According to hybrid DFT (HSE06), BaAl2Sb2O7 in R32 (remark: without LO-TO splitting) has a highest-frequency Γ mode without LO–TO splitting of 994 1/cm. At the r2SCANh level, BaCdGa$_4$O$_8$ in Imm2 (remark: without LO-TO splitting) shows a highest-frequency Γ mode without LO–TO splitting of 786 1/cm. According to DFT (r2SCAN), GaGeO$_3$ in P$\bar{3}$1m (remark: without LO-TO splitting) has a highest-frequency Γ mode without LO–TO splitting of 788 1/cm. At the hybrid DFT (HSE06) level, V$_2$Te$_2$O$_9$ in Fdd2 (remark: without LO-TO splitting) shows a highest-frequency Γ mode without LO–TO splitting of 1064 1/cm. At the HSEsol level, CuAu-ordered In$_{0.5}$Ga$_{0.5}$Sb (remark: without LO-TO splitting) shows a highest-frequency Γ mode without LO–TO splitting of 214 1/cm. At the PBE0 level, CaY$_2$O$_4$ in Pnma (remark: without LO-TO splitting) shows a highest-frequency Γ mode without LO–TO splitting of 658 1/cm. According to r2SCAN+U, MgV$_2$O$_6$ (magnesium metavanadate) in C2/c (remark: without LO-TO splitting) has a highest-frequency Γ mode without LO–TO splitting of 993 1/cm. In the lab, MgV2O6 (C2/m) shows a highest zone-centre phonon of 925 cm⁻¹ (powder, Raman). At the r2SCAN+U level, Bi$_2$NiMnO$_6$ (bismuth nickel manganese oxide) in C2/c (remark: without LO-TO splitting) shows a highest-frequency Γ mode without LO–TO splitting of 639 1/cm. At the r2SCAN+rVV10 level, ScInTe3 in Cmc21 (remark: without LO-TO splitting) shows a highest-frequency Γ mode without LO–TO splitting of 234 1/cm. According to DFT (r2SCAN), Ca2Si5N8 in Cc (remark: without LO-TO splitting) has a highest-frequency Γ mode without LO–TO splitting of 1107 1/cm. According to hybrid DFT (HSE06), KNdW$_2$O$_8$ (potassium neodymium tungstate) in C2/m (remark: without LO-TO splitting) has a highest-frequency Γ mode without LO–TO splitting of 952 1/cm. According to r2SCAN+rVV10, AlGeTe in R$\bar{3}$m (remark: without LO-TO splitting) has a highest-frequency Γ mode without LO–TO splitting of 405 1/cm. At the B3LYP level, scheelite-type BaWO4 in I41/a (remark: without LO-TO splitting) shows a highest-frequency Γ mode without LO–TO splitting of 937 1/cm. In experiments on it, the highest zone-centre phonon is 926 cm⁻¹ (scheelite, single crystal, 300 K, Raman scattering). At the r2SCAN+U level, Ca$_2$Mn(OH)$_6$ in P2$_1$/c (remark: without LO-TO splitting) shows a highest-frequency Γ mode without LO–TO splitting of 3757 1/cm. According to DFT (r2SCAN), CaAl$_2$Si$_6$O$_{16}$ in P1 (remark: without LO-TO splitting) has a highest-frequency Γ mode without LO–TO splitting of 1170 1/cm. According to r2SCANh, AlSb3O6 in Cmc21 (remark: without LO-TO splitting) has a highest-frequency Γ mode without LO–TO splitting of 823 1/cm. At the r2SCAN+U level, CuMg$_2$V$_2$O$_8$ in P2$_1$/c (remark: without LO-TO splitting) shows a highest-frequency Γ mode without LO–TO splitting of 933 1/cm. According to HSEsol, chalcopyrite CdSiAs2 in I-42d (remark: without LO-TO splitting) has a highest-frequency Γ mode without LO–TO splitting of 403 1/cm. At the PBEsol+U level, ScNb$_2$O$_6$ in P4$_2$/mnm (remark: without LO-TO splitting) shows a highest-frequency Γ mode without LO–TO splitting of 790 1/cm. At the r2SCANh level, HgSO$_4$ (mercuric sulfate) in Pmn2$_1$ (remark: without LO-TO splitting) shows a highest-frequency Γ mode without LO–TO splitting of 1152 1/cm. At the DFT (r2SCAN) level, monoclinic strontium aluminate (remark: without LO-TO splitting) shows a highest-frequency Γ mode without LO–TO splitting of 898 1/cm. According to hybrid DFT (HSE06), CdTi$_2$O$_5$ in Cmcm (remark: without LO-TO splitting) has a highest-frequency Γ mode without LO–TO splitting of 1001 1/cm. According to B3LYP, Cu$_2$SiS$_3$ in Cmc2$_1$ (remark: without LO-TO splitting) has a highest-frequency Γ mode without LO–TO splitting of 545 1/cm. At the r2SCAN0 level, MgGaF$_5$ in C222$_1$ (remark: without LO-TO splitting) shows a highest-frequency Γ mode without LO–TO splitting of 643 1/cm.